Calculated properties

At the WC level, PtCrO₂ in No. 12 shows a magnetization M of 0.0 μB per atom.
At the PET-OMat-S+D3(BJ) (machine-learned potential) level, BiNbI₈ in No. 12 shows a K0 of 13 GPa.
Experiment gives PbZrO3 (Pbam) a volume of 14.27 Å³/atom (100 K, diffraction). According to GGA-PBE, PbZrO3 in P4mm has an atomic volume of 15 A^3/atom.
At the GGA-PBE level, CdZn₅O₆ in No. 8 shows an atomic volume of 13 A^3/atom.